- Sc$_{3}$Ni$_{4}$Sb$_{4}$ [I-42m]: DFT (PBE) volume 20.4 Å3/atom
- CsSnBSe$_{3}$ [Cc]: r²SCAN+rVV10 ρ 4.68 g/cm^3, cohesive energy (E$_{coh}$) 3.66 eV atom⁻¹
- BaCu$_{2}$O$_{3}$ [Pmma]: r²SCAN+rVV10 calculated minimum direct band gap 0.88 eV
- NaAlCrO$_{5}$ [P2$_{1}$], no spin: r²SCAN+U ρ 2.54 g/cm^3
- VCoB$_{3}$ [Cmcm]: DFT (PBE) volume 8.5 Å3/atom; vs measured: volume = 7.95 Å³/atom (diffraction)
- LaBiNi$_{2}$O$_{6}$ [R3]: r²SCAN+U energy of the lowest non-ferromagnetic order relative to the ferromagnetic state -66 meV per magnetic atom
- ErZnAsO [P4/nmm]: r2SCAN meta-GGA ρ 7.99 g/cm^3, ΔE vs. competing phases -15 meV/atom
- Sc$_{2}$O(OH)$_{2}$Br$_{2}$·H$_{2}$O [P-1]: r²SCAN+rVV10 ρ 3.21 g/cm^3, cohesive energy (E$_{coh}$) 4.74 eV atom⁻¹
- AcTh$_{2}$P$_{2}$ [P4/nmm]: r2SCAN meta-GGA formation energy -1.36 eV atom⁻¹
- NiCuAl$_{2}$ [P4/mmm]: r2SCAN meta-GGA volume 12.3 Å3/atom
- Cs$_{2}$BeCo$_{2}$Se$_{4}$ [P4$_{2}$/nnm]: a study of an altermagnet's splitting in HSE06 (with r²SCAN's k-mesh correction) (remark: from a coarse k-mesh) HSE06 mean altermagnetic band splitting 0.126 eV
- NaCr$_{2}$S$_{4}$ [C2/m]: DFT (PBE) formation energy -0.82 eV atom⁻¹
- lanthanum orthochromite [R-3c]: r2SCAN meta-GGA energy gain of the most stable altermagnetic configuration over the lowest non-altermagnetic one 23.3 meV per magnetic atom, maximum altermagnetic splitting ΔE$_{max}$ 0.12 eV
- BaMo$_{2}$O$_{4}$ [P2/c]: r²SCAN+U largest local moment 1.74 μB, magnetic polarization J 0.00 T
- TlBiCu$_{2}$O$_{4}$ [Imm2]: r2SCAN meta-GGA largest local moment 0.55 μB, magnetic polarization J 0.00 T, energy of the lowest non-ferromagnetic order relative to the ferromagnetic state -71 meV per magnetic atom
- AuSc$_{2}$F$_{8}$ [C2/m]: r²SCAN+rVV10 magnetization M 0.00 μB per atom
- RbRuIF$_{5}$ [P2$_{1}$/m]: r²SCAN+rVV10 ρ 4.76 g/cm^3, ΔE vs. competing phases 32 meV/atom, cohesive energy (E$_{coh}$) 3.76 eV atom⁻¹
- SnTe$_{2}$S$_{6}$ [P-3]: r²SCAN+rVV10 magnetization M 0.00 μB per atom
- La$_{2}$IrO$_{6}$ [P-3]: r2SCAN meta-GGA magnetization M 0.00 μB per atom
- cobalt phosphoselenide [Pmn2$_{1}$]: DFT (PBEsol) volume 14.4 Å3/atom
- LaGaOSe2 [Pca21]: r2SCAN meta-GGA magnetization M 0.00 μB per atom
- KAlGe$_{3}$O$_{8}$ [P4$_{2}$/m]: r²SCAN+rVV10 bulk elastic modulus 175 GPa
- Cs2UCl6 [P-3m1]: r²SCAN+rVV10 volume 31.8 Å3/atom; vs measured: volume = 32.61 Å³/atom (diffraction)
- pyrochlore yttrium dititanate: r2SCAN meta-GGA ρ 4.98 g/cm^3, ΔE vs. competing phases 9 meV/atom, cohesive energy (E$_{coh}$) 7.05 eV atom⁻¹; vs measured: density = 5.03 g/cm³ (pyrochlore, directly measured density)